DFT results

Task: estimate the rev-vdW-DF2 result for 2H-WSSe (P63mc).
Answer: volume 19 Å³ per atom

Q: What does r2SCAN+rVV10 give for triclinic CuFeBr2I2 (P1) (remark: doubtful)?
A: The directionally averaged hole effective mass (harmonic mean) is 1.583 m_e.

Q: What does HSE06 give for In4N2AsSb (P-4m2) (+1.5% uniaxial strain along [100], other dimensions held)?
A: The average DOS within approximately ±0.2 eV of the Fermi level is 0.155 states/eV per atom.

Task: estimate the HSE06 result for monoclinic V8CrMo3 (C2/m) (+1% biaxial strain in the (100) plane).
Answer: volume 14 Å³ per atom

Q: What does HSE06 give for tetragonal NaAlTe2 (I-42d)?
A: The theoretical lowest direct bandgap is 3.110 eV and the directionally averaged hole effective mass (harmonic mean) is 0.493 m_e.

Q: What does r2SCANh give for 4H-Ge (P63/mmc)?
A: The theoretical band gap is 0.7 eV.

Measurements on unstrained LaGa2 (P6/mmm) find a volume of 23.71 Å³/atom (diffraction).
Q: What does PET-OMat-S (machine-learned potential) give for hexagonal LaGa2 (P6/mmm) (+2% uniaxial strain along [1-100])?
A: The volume is 24 Å³ per atom.

Task: estimate the r2SCAN+rVV10+SOC result for tetragonal MgHg2ZnTe4 (P-4m2).
Answer: directionally averaged hole effective mass (harmonic mean) 0.117 m_e